[GGA-PBEsol] PtS (P42/mmc), at 7.5 GPa: shear modulus (Hill average) = 28.04 GPa, Young's modulus (Hill average) = 80.02 GPa, elastic constant C11 = 243.1 GPa, elastic constant C12 = 92.48 GPa, elastic constant C13 = 182.5 GPa
[PET-MAD-S 1.6 (machine-learned potential)] trigonal MgBe2N2 (P-3m1, No. 164), -1% strain applied along the [0001] axis: volume = 7.5 Å³ per atom; vs measured: unstrained MgBe2N2 (P-3m1): volume 7.70 Å³/atom (diffraction)
[GGA-PBEsol] LiAg3Br4 (Pm-3m): static dielectric constant = 18.7
[GGA-PBEsol] rhombohedral Y2LuB6 (R-3m, No. 166): bulk modulus = 177 GPa
[GGA-PBE] Pt2Si (I4/mmm), +0.75% uniaxial strain along [100]: density of states within about 0.2 eV of the Fermi level = 0.259 states/eV per atom, mean Fermi velocity = 10.28 10⁵ m/s, energy relative to the unstrained cell = 0.435 meV/atom, uniaxial stress, positive in tension = 1.148 GPa
[EAM (force field)] D022 TiAl3 (I4/mmm, No. 139), +2% strain along [110], no Poisson relaxation (remark: doubtful: it relaxed to a cell whose proportions differ from the given one's by over 8%): energy relative to the unstrained cell = 3.852 meV/atom, uniaxial stress, positive in tension = 3.505 GPa
[EAM (force field)] tetragonal AlMo3 (P4/mmm, No. 123) (remark: doubtful: it relaxed to a cell whose proportions differ from the given one's by over 8%): bulk modulus = 176 GPa
[PET-OMat-S (machine-learned potential)] AlB2-type MgB2 (remark: without LO-TO splitting): highest zone-center phonon = 686 cm⁻¹
[PBEsol+D3] zinc-blende AlAs (F-43m, No. 216), -2.4% strain applied along the [110] axis: electron effective mass = 0.31 electron masses; vs measured: unstrained AlAs (F-43m): electron mass 0.71 m_e (low temperature)
[HSE] cubic AlP, biaxially strained by +0.5% in the (001) plane: calculated smallest direct gap = 4.119 eV; vs measured: unstrained AlP (zincblende, F-43m): smallest direct gap 3.62 eV (300 K, excitonic gap, photoluminescence)
[GGA-PBEsol] hexagonal YGa2 (P6/mmm, No. 191), biaxially strained by -0.75% in the (11-20) plane (remark: doubtful: the average over energy may be far from the value at the Fermi level itself, and can even change the other way): density of states within about 0.2 eV of the Fermi level = 0.417 states/eV per atom
[GFN1-xTB (tight binding)] fcc Ir, biaxially strained by +3% in the (001) plane: energy relative to the unstrained cell = 30.19 meV/atom, mean in-plane stress, positive in tension = 9.854 GPa
[SevenNet-0 (machine-learned potential)] rhombohedral K4ZnAs2 (R-3m, No. 166), external pressure of 0.5 GPa: volume = 36.0 Å³ per atom; vs measured: K4ZnAs2 (R-3m) at ambient pressure: volume 36.67 Å³/atom (293 K, diffraction)
[RPBE] cubic BaF2 (Fm-3m, No. 225), biaxially strained by -1% in the (111) plane: calculated smallest direct gap = 6.742 eV; vs measured: unstrained BaF2 (Fm-3m): smallest direct gap 11.0 eV (far-UV reflectance)
[WC+SOC] cubic AuIn2 (Fm-3m, No. 225), biaxially strained by +3% in the (111) plane: calculated band gap = 0.00 eV; vs measured: unstrained AuIn2 (Fm-3m): band gap 0 eV (a metal, no gap)
[r²SCAN] hexagonal LaCuSi (P6_3/mmc, No. 194) (remark: doubtful): density of states within about 0.2 eV of the Fermi level = 0.317 states/eV per atom
[PET-MAD-S 1.6 (machine-learned potential)] L12 Ni3Si, -1.6% strain applied along the [111] axis: energy relative to the unstrained cell = 2.984 meV/atom, uniaxial stress, positive in tension = -5.762 GPa
[HSE06+D3(BJ)] wurtzite InN: calculated smallest direct gap = 0.720 eV; vs measured: band gap 0.7 eV (300 K, direct)
[PET-MAD-S 1.6 (machine-learned potential)] trigonal AgCu2Al (P-3m1, No. 164) (remark: without LO-TO splitting): highest zone-center phonon = 328 cm⁻¹
[GGA-PBEsol] cubic Be2Ge (Fm-3m, No. 225): Poisson's ratio (Hill average) = 0.276, longitudinal speed of sound in a polycrystal = 6.484 km/s, transverse speed of sound in a polycrystal = 3.609 km/s, elastic Debye temperature = 514.1 K
[LAK] pyrite-type MgSe2 (Pa-3, No. 205): electron effective mass = 0.68 electron masses
[GGA-PBEsol] tetragonal InAl2P3 (I-4m2, No. 119), in the GaAl2P3 lattice: mean distance to the nearest neighbour = 2.340 Å, mean distance from the In site to its 4 nearest neighbours = 2.459 Å
[GGA-PBEsol] face-centered cubic Ag, biaxially strained by -2% in the (001) plane: phonon-limited resistivity at 300 K = 1.6 μΩ cm; vs measured: unstrained Ag (cubic, Fm-3m): resistivity 1.59 μΩ cm (293 K)
[MACE-MPA-0 (machine-learned potential)] cubic CaC6 (Pm-3m, No. 221): volume = 7.2 Å³ per atom
[PBE0@PBE] rock-salt BaSe (Fm-3m, No. 225), biaxially strained by +1.5% in the (001) plane: calculated smallest direct gap = 3.700 eV; vs measured: unstrained BaSe (NaCl type, Fm-3m): smallest direct gap 3.66 eV (single crystal, 2 K, direct gap at X point)
[GGA-PBEsol] CsCl-type InRh (Pm-3m, No. 221): volume = 16.2 Å³ per atom; vs measured: volume 16.32 Å³/atom (diffraction)
[PBE+D3(BJ)] LiI (Pm-3m) (remark: doubtful: it includes the strain energy of another functional's geometry): energy relative to the rocksalt structure = 295.4 meV/atom
[DFT-LDA] BSb (F-43m): volume = 17.5 Å³ per atom
[GGA-PBEsol] ZrAg (P4/nmm), on the lattice of TiAg: mean distance to the nearest neighbour = 2.792 Å, mean distance from the Zr site to its 12 nearest neighbours = 2.910 Å
[GGA-PBEsol] trigonal ScInAlN3 (P3m1, No. 156): electron effective mass = 0.53 electron masses
[GGA-PBEsol] tetragonal W2Al3 (I4/mmm, No. 139): bulk modulus = 163 GPa
[GGA-PBEsol] tetragonal NiCu3 (P4/mmm, No. 123): lattice constant a = 2.501 Å, lattice constant c = 7.053 Å, density = 9.385 g/cm³, mean distance to the nearest neighbour = 2.481 Å